Computed values

BiAlO₃ (Pcca) by r2SCAN → volume 13.3 Å³ per atom
Tb₂Co₂Ni₁₅ (R3̄m) by r2SCAN → volume 12.3 Å³ per atom
LaOsGe₃ (I4mm) by PBEsol → volume 19.7 Å³ per atom
Ti4Cu2O (Fd-3m) by r2SCAN → volume 13.2 Å³ per atom [observed: volume = 13.35 Å³/atom (diffraction)]
Pb3SiO8 (P3221) by r2SCAN → volume 12.5 Å³ per atom
YSc₁₅Mo₈O₄₈ (Fmm2) by r²SCANh → volume 11.7 Å³ per atom
Cd₁₂Zn₃PdTe₁₆ (Fmm2) by r²SCAN+rVV10 → volume 32.8 Å³ per atom
Hf7TiO16 (P-1) by HSE06 → volume 11.3 Å³ per atom
RuGa2 (Fddd) by r²SCAN+rVV10 → volume 13.9 Å³ per atom
ScTi7Al24 (P4/mmm) by r2SCAN → volume 15.9 Å³ per atom
Ba7TiTa16O48 (P-31m) by r²SCANh → volume 15.2 Å³ per atom
Cr₂Mn₃Ga (P3̄m1) by r2SCAN → volume 14.3 Å³ per atom
CaPd2O4 (I41/a) by r2SCAN → volume 12.1 Å³ per atom
TlCu₇In₈S₁₆ (P1), treated as non-magnetic by r²SCANh → volume 22.0 Å³ per atom
Sr5Sn2As6 (Pbam) by r2SCAN → volume 29.2 Å³ per atom [observed: volume = 28.80 Å³/atom (150 K, diffraction)]
Ca₈Ge₇AsO₂₄ (P1̄) by PBEsol → volume 10.5 Å³ per atom